First-principles data

Formula  Space group  Case  measured  Method  Remark  Result
CsSnI₂Br perovskite  P4/mmm  -  CsSnI2Br (phase not stated): optical gap = 1.37 eV (Tauc plot)  GW (G₀W₀@PBE)  -  calculated energy band gap 0.83 eV
(110)-oriented Na₄H₃F surface  P4/mmm  d_slab = 4.8 Å  -  HSE06@PBE  -  ionization potential 5.02 eV
β-trigermanium tetranitride  -  C replacing N (site 2 of 2), C doping level: 12.5%  -  DFT-PBE  doubtful  net magnetic moment of the simulation cell (spin only) 0.111 μB; largest single-site spin moment (m_max) 0.100 μB
ScGe₂SbSe₅  P3m1  two-dimensional crystal, 1 ML  -  vdW-DF-C09  doubtful: it includes the strain energy of another functional's geometry  ΔHf -0.66 eV/atom
(001)-oriented wolframite indium orthoniobate surface  -  d_slab = 5.1 Å  -  DFT-r2SCAN  -  E_vac − E_CBM 4.10 eV
(100)-oriented Ga₃AsSb₂ surface  Imm2  d_slab = 6.4 Å  -  DFT-PBE  -  surface energy γ 0.49 J/m²
alpha-magnesium dihydride  -  -  -  HSE06@PBE  -  calculated energy band gap 4.80 eV
(100)-oriented HInO₂ surface  Pmn2₁  d_slab = 9.9 Å  -  DFT-PBEsol  -  surface energy γ 1.24 J/m²
Ta₃Al₅  P4/mmm  neutral vacant Ta site (site 1 of 3), Ta-rich environment, 32 atoms per supercell  -  PET-OMat-S (machine-learned potential)  -  energy of formation 1.61 eV
LiSr₃SbO₆  R-3c  Mn replacing Li, 1-in-4 replacement  -  DFT-PBE  -  a 9.914 Å; lattice parameter c 11.41 Å; average distance from the dopant site to its 6 nearest neighbors 2.300 Å; relative change in mean atomic volume 1.550 %
(010)-oriented ordered Zr₀.₅Ti₀.₅N surface  C2/m  d_slab = 14.0 Å  -  DFT-PBEsol  -  electron work function 2.84 eV
PbSnTe2  R-3m  neutral Te-on-Pb antisite, 28-atom cell, from the pure elements  -  DFT (LDA)  doubtful  energy of formation 1.25 eV
BC₂As  Pmm2  at a (100) biaxial strain of +1%  -  DFT-PBEsol  -  near-Fermi-level density of states (DOS, window half-width ≈ 0.4 eV) 0.033 states/eV per atom
BaCu₂As₂  I4/mmm  -  a = 4.446, c = 10.07 Å  DFT-PBEsol  -  a 4.185 Å; lattice parameter c 11.32 Å; ρ 6.939 g/cc; mean nearest-neighbour distance 2.625 Å; minimum nearest-neighbour distance 2.443 Å
(10-11)-oriented metallic silver surface  R-3m  d_slab = 9.8 Å  Ag (Fm-3m): work function = 4.52 eV  DFT-PBEsol  -  electron work function 4.53 eV
Ti₂CO₂  I-4m2  -  -  DFT-PBEsol  -  calculated energy band gap 0.84 eV
ordered Sn₀.₂₅Ge₀.₇₅Te  Cm  -  -  DFT (LDA)  -  calculated largest eigenvalue gap in the neighborhood of the Fermi level 0.346 eV; calculated ε(lowest unoccupied) − ε(highest occupied) 0.346 eV
(010)-oriented PtPdSi₂ surface  Pmc2₁  d_slab = 12.0 Å  -  DFT-r2SCAN  doubtful: it includes the strain energy of another functional's geometry  surface energy γ 2.09 J/m²
HfSiO4  Cmmm  (010) surface, 13.0 Å film  bulk HfSiO4 (amorphous): band gap = 6.0 eV  DFT-r2SCAN  -  calculated energy band gap 2.17 eV
AgCuMn₂Sb₂  P-4m2  -  -  PW91  -  near-Fermi-level density of states (DOS, window half-width ≈ 0.4 eV) 0.453 states/eV per atom; largest single-site spin moment (m_max) 3.885 μB
CoCuSi₂  Pmn2₁  -  -  DFT (LDA)  -  near-Fermi-level density of states (DOS, window half-width ≈ 0.2 eV) 0.389 states/eV per atom
GaAl2Sb3  Cm  (010) surface, 13.0 Å film  -  DFT-PBEsol  -  E_vac − E_CBM 4.21 eV
KCrSb2S7  C2  -  -  DFT-r2SCAN  -  largest single-site spin moment (m_max) 2.904 μB
ordered Ga₀.₅Al₀.₅As₀.₂₅Sb₀.₇₅  Cm  -  -  PET-OMat-S (machine-learned potential)  -  ΔHf -0.20 eV/atom